Mn$_{6}$CoIr$_{2}$ in C2/m, #12 / r2SCAN / volume: 13.5 Å^3/atom
Ba$_{2}$CaMoO$_{6}$ in Fm$\bar{3}$m, #225 / r2SCAN / volume: 14.8 Å^3/atom; vs expt.: volume 14.71 Å³/atom (diffraction)
MnFeF$_{6}$ in P$\bar{3}$, #147 / r2SCAN+U / volume: 15.0 Å^3/atom
Sr3Y2Si3 in Cmce / r2SCAN / volume: 29.2 Å^3/atom
LaYC$_{2}$ in Pmn2$_{1}$, #31 / r2SCAN / volume: 21.0 Å^3/atom
YRh$_{2}$Hg in P4/mmm, #123 / r2SCAN+rVV10 / volume: 17.5 Å^3/atom
Ag$_{2}$TaNbTe$_{5}$ in P$\bar{1}$, #2 / r2SCAN+rVV10 / volume: 25.6 Å^3/atom
MgAl$_{2}$TiO$_{6}$ in P2$_{1}$/c, #14 / r2SCAN / volume: 10.4 Å^3/atom
Ti$_{6}$MnSb in Pm$\bar{3}$, #200 / r2SCAN / volume: 17.4 Å^3/atom
Ag$_{4}$PtSe$_{3}$ in R$\bar{3}$, #148 / r2SCAN+rVV10 / volume: 19.8 Å^3/atom
SmFe10Al2 in Immm / r2SCAN / volume: 13.7 Å^3/atom
Fe$_{3}$C in R$\bar{3}$c, #167 / r2SCAN / volume: 10.2 Å^3/atom; vs expt.: Fe3C (Pnma): volume 9.66 Å³/atom (20 K, diffraction)
westerveldite (FeAs) / r2SCAN / volume: 14.0 Å^3/atom; vs expt.: volume 13.81 Å³/atom (diffraction)
La2SbO5 in P-1 / r2SCAN+rVV10 / volume: 15.6 Å^3/atom
CuNi2CrO6 in R-3m / r2SCAN+U / volume: 10.3 Å^3/atom
Cr$_{3}$Si$_{4}$O$_{12}$ in C2, #5 / r2SCAN+U+rVV10 / volume: 10.8 Å^3/atom
Au$_{2}$SbI in P$\bar{1}$, #2 / r2SCAN+rVV10 / volume: 26.8 Å^3/atom
Zn$_{2}$MnSnO$_{6}$ in R3, #146 / r2SCAN+U+rVV10 / volume: 10.3 Å^3/atom
Mn$_{2}$Co$_{4}$SiAs in I4$_{1}$/amd, #141 / r2SCAN / volume: 11.3 Å^3/atom
Cu$_{11}$Zn$_{13}$ in Pmm2, #25, spin-unpolarized / r2SCAN / volume: 12.6 Å^3/atom
In$_{2}$AlAsP$_{2}$ in I$\bar{4}$m2, #119 / r2SCAN+rVV10 / volume: 24.4 Å^3/atom
CdZn2Te3 in Cmc21 / HSE06 / volume: 31.0 Å^3/atom
Au$_{2}$CmBr$_{5}$ in P$\bar{1}$, #2 / r2SCAN+rVV10 / volume: 29.6 Å^3/atom
Fe$_{9}$(OH)$_{27}$·5H$_{2}$O in P1, #1 / r2SCAN+U+rVV10 / volume: 7.9 Å^3/atom